Computed values

Formula & Symmetry & Case & measured & Theory & Remark & Result \\
\hline
SrLaPt2Sb2 & P-3m1, #164 & - & - & r2SCAN & - & DOS near E_F (about ±0.2 eV) 0.315 states/eV per atom \\
HfSn2PtS8 & C2/m & - & - & BEEF-vdW & without LO-TO splitting & top zone-centre optical mode 329 cm^-1 \\
In2AlP2As & Cm, #8 & - & - & PBEsol & - & bulk modulus K 69 GPa \\
Na2Li2BaP2 & R-3m, #166 & - & - & SG4 & - & elastic modulus C33 60.08 GPa; elastic modulus C44 25.01 GPa; ν (Hill average) 0.199; aggregate compressional wave velocity V_P 5.034 km s⁻¹; S-wave velocity of the polycrystalline material 3.086 km s⁻¹; Debye temperature (elastic) 363.0 K \\
BaAgAuTe2 & Cmme & - & - & PBEsol & doubtful: the gap is so narrow that the bands may be inverted & orientationally averaged effective hole mass (harmonic average) 0.251 m_e \\
LiC2N2Br & C2/m, #12 & - & - & PBEsol & - & orientationally averaged effective hole mass (harmonic average) 1.454 m_e; polycrystalline shear modulus in the Voigt-Reuss-Hill approximation 12.23 GPa; Hill Young's modulus E_H 30.70 GPa; ν (Hill average) 0.255; aggregate compressional wave velocity V_P 3.952 km s⁻¹ \\
In2Ga2N3As & Pm, #6 & - & - & LDA & doubtful: it includes the strain energy of another functional's geometry & formation enthalpy -0.19 eV atom⁻¹ \\
Sr2SnSe3 & P-3m1, #164 & - & - & HSE06 & - & calculated bandgap 1.93 eV \\
Fe6Ir2RhAu3 & C2/m, #12 & - & - & PET-OMat-S (machine-learned potential) & - & formation enthalpy 0.07 eV atom⁻¹ \\
aluminum nitride (AlN) & Fm-3m, #225 & at 20 GPa & AlN (P63mc) at ambient pressure: volume 10.43 Å³/atom (diffraction) & MEAM (force field) & - & V/N 8.0 Å3/atom \\
MoNi2Ga & P4/mmm & - & - & WC & doubtful & mean Fermi speed 3.392 10⁵ m/s \\
NbV3C4 & Pmm2, #25 & - & - & HSE06 & without LO-TO splitting & top zone-centre optical mode 717 cm^-1 \\
sodium digermanate (Na2Ge2O5) & C2/m, #12 & - & - & HSE06+BSE & - & refractive index n at 589 nm with electron-hole interaction 1.841 \\
HfMoSn2S8 & C2/m, #12 & - & - & PET-OMat-S (machine-learned potential) & without LO-TO splitting & top zone-centre optical mode 325 cm^-1 \\
PtCu2 & I4/mmm, #139 & - & - & PBEsol & - & DOS near E_F (about ±0.2 eV) 0.376 states/eV per atom; mean Fermi speed 7.789 10⁵ m/s; isotropically averaged Drude plasma energy 7.082 eV; unscreened plasma energy in the basal plane 7.329 eV; c-axis unscreened plasma energy 6.562 eV; ρ_0λ averaged over transport directions 8.072 10⁻¹⁶ Ω m² \\
TaNb2Mo3 & Cmmm & - & - & PET-OMat-S (machine-learned potential) & - & polycrystalline shear modulus in the Voigt-Reuss-Hill approximation 57.82 GPa; Hill Young's modulus E_H 159.1 GPa; ν (Hill average) 0.376; aggregate compressional wave velocity V_P 5.213 km s⁻¹; S-wave velocity of the polycrystalline material 2.324 km s⁻¹; Debye temperature (elastic) 304.1 K \\
InZn2Sn & Fm-3m, #225 & - & - & PBEsol & - & DOS near E_F (about ±0.2 eV) 0.433 states/eV per atom; isotropically averaged Drude plasma energy 10.52 eV; ρ_0λ averaged over transport directions 6.776 10⁻¹⁶ Ω m² \\
BeMg3S4 & P-43m, #215 & - & - & BEEF-vdW & - & formation enthalpy -1.37 eV atom⁻¹ \\
Ba2AlGeP & P2_1/m, #11 & - & - & PBEsol+D3(BJ) & doubtful: it includes the strain energy of another functional's geometry & formation enthalpy -0.74 eV atom⁻¹ \\
CoPS & Pmn21 & +1% uniaxial strain along [100] & - & HSE06 & without LO-TO splitting & top zone-centre optical mode 503 cm^-1 \\
KCuCl2 & I-42d, #122 & -0.75% biaxial strain in the (001) plane & - & r2SCAN & - & lowest optical-branch frequency at the BZ center (negative for an imaginary mode) 45.41 cm^-1; mean electronic dielectric constant ε_∞ 3.130; polarization-averaged long-wavelength refractive index 1.769 \\
SnSi3 & Pmmn & -0.75% biaxial strain in the (010) plane & - & PBEsol & - & lowest optical-branch frequency at the BZ center (negative for an imaginary mode) 67.26 cm^-1 \\
WTi2Pt & P4/mmm, #123 & - & - & rev-vdW-DF2 & - & formation enthalpy -0.54 eV atom⁻¹ \\
NaAgF6 & R-3, #148 & - & - & r2SCAN+rVV10 & doubtful: it includes the strain energy of another functional's geometry & formation enthalpy -1.47 eV atom⁻¹ \\